Simulation summary

[r2SCAN] Bi₅S₄Se [Immm, No. 71]: energy of formation = -0.11 eV per atom
[HSEsol] Ag₃Ga₂S₆Tl [I-4, No. 82]: volume = 22.2 Å³ per atom
[PBEsol] IrMnNiTi [P4₂/mmc, No. 131] (remark: doubtful: it relaxed to a cell whose proportions differ from the given one's by over 8%): net moment = 0.57 μB per atom
[PBEsol+DMFT] Zr3PdNi3P4 [Pm], on the lattice of Zr3PdNi3As4: largest lasting moment of a d shell in the paramagnet = 0.032 μB, largest instantaneous moment of a d shell = 1.006 μB, mass enhancement of the quasiparticles = 1.139
[HISS] Ca₃PdPt₂Sr [R3m, No. 160], R3m site ordering, fraction of unlike pairs = 25%: calculated band gap = 0.00 eV
[LDA] NaSnSb [P63mc], on the lattice of NaGeSb: density of states within about 0.2 eV of the Fermi level = 0.101 states/eV per atom
[optB88-vdW] Hf2ZrNi4Si4 [Immm]: density of states within about 0.4 eV of the Fermi level = 0.376 states/eV per atom
[PBEsol+DMFT] MgO₄V₂ [Cmcm, No. 63]: calculated band gap = 0.00 eV
[r2SCAN] Ga₅NiTaTi [P4/mmm, No. 123]: net moment = 0.18 μB per atom
[PBEsol] VW₃ [Immm, No. 71]: density of states within about 0.2 eV of the Fermi level = 0.396 states/eV per atom, mean Fermi velocity = 7.233 10⁵ m/s
[HSEsol] Cu₂Ga₂La [P4/nmm, No. 129], lattice fixed to that of LaIr₂Ga₂: density of states within about 0.2 eV of the Fermi level = 0.520 states/eV per atom
[HSE06] LiNbO3-type GeO₃Zn [R3c, No. 161]: lattice constant a = 5.018 Å, lattice constant c = 13.06 Å, density = 6.508 g/cm³, mean distance to the nearest neighbour = 1.892 Å, shortest distance from Zn to its first shell of neighbours = 1.986 Å, longest distance from Zn to its first shell of neighbours = 1.986 Å
[PBEsol] BiSb₃SeTe₅, two-dimensional crystal, +4% in-plane uniaxial strain perpendicular to the shortest lattice vector (remark: doubtful): electron affinity = 4.61 eV
[r2SCAN] As₇Lu₂SbSc₆ [Imm2, No. 44]: volume = 21.8 Å³ per atom
[PET-MAD-S 1.6 (machine-learned potential)] monoclinic Ni₃Se₄: volume = 16.7 Å³ per atom [experiment: volume 16.79 Å³/atom (diffraction)]
[HSE06] O₆V₂W [C2, No. 5], FM: net moment = 0.44 μB per atom
[SCAN+rVV10] SrMgZnSi2 [I-4m2]: density of states within about 0.4 eV of the Fermi level = 0.234 states/eV per atom
[r2SCAN] Au₅SrZn [I-4m2, No. 119]: energy of formation = -0.46 eV per atom
[HSE06] K₃SeTaTe₃ [R3m, No. 160], +1% uniaxial strain parallel to [0001]: mean electron mass = 0.96 electron masses
[PBEsol] NbPt [P2/m, No. 10]: energy of formation = -0.69 eV per atom
[SCAN] Ta6ON5 [I4/mmm] (remark: doubtful: it includes the strain energy of another functional's geometry): energy of formation = -1.10 eV per atom
[TM] Mg₄Nb₂Se₉ [P6₃/m, No. 176] (remark: doubtful): mean electron mass = 0.47 electron masses
[r2SCAN] Ir₂NiSi₂ [P3m1, No. 156]: density of states within about 0.2 eV of the Fermi level = 0.671 states/eV per atom
[SevenNet-l3i5 (machine-learned potential)] MgPb₃S₂Se₂ [R-3m, No. 166] (remark: without LO-TO splitting): top optical phonon = 242 cm⁻¹
[r2SCAN] BiHInK [P3m1, No. 156] (remark: doubtful: it includes the strain energy of another functional's geometry): energy of formation = -0.33 eV per atom
[PBEsol] Cu₂LaLiNi₂ [P-3m1, No. 164], +2% isotropic strain within the (10-10) plane: density of states within about 0.2 eV of the Fermi level = 0.520 states/eV per atom, energy relative to the unstrained cell = 3.765 meV/atom, mean in-plane stress, positive in tension = 2.096 GPa
[HSE06] BFMg₂O₃ [R-3c, No. 167]: elastic constant C33 = 88.29 GPa, elastic constant C44 = 6.78 GPa, Poisson's ratio (Hill average) = 0.381
[PBEsol] Ge₂V [P6₂22, No. 180], +2% isotropic strain within the (0001) plane: volume = 14.7 Å³ per atom
[mBEEF] LuN₄O₂ScTa₂ [Fmm2, No. 42] (remark: doubtful: it includes the strain energy of another functional's geometry): energy of formation = -1.86 eV per atom
[MS1] MoNb₂P₅Ta₂ [P-6m2, No. 187], P-6m2 site ordering, fraction of unlike pairs = 20% (remark: doubtful: it includes the strain energy of another functional's geometry): energy relative to the P-6m2 order with 13% unlike pairs = -3.138 meV/atom
[r2SCAN] spinel Fe₂O₄Ti [Fd-3m, No. 227]: density of states within about 0.4 eV of the Fermi level = 0.440 states/eV per atom, spin polarisation near the Fermi level = -100 %, largest spin moment on one atom = 3.649 μB [experiment: Fe2O4Ti (phase not stated): ordered moment 4.2 μB (for Fe, 4.2 K)]
[SOGGA] N₄Ti₃V₂ [C2/m, No. 12]: energy of formation = -1.66 eV per atom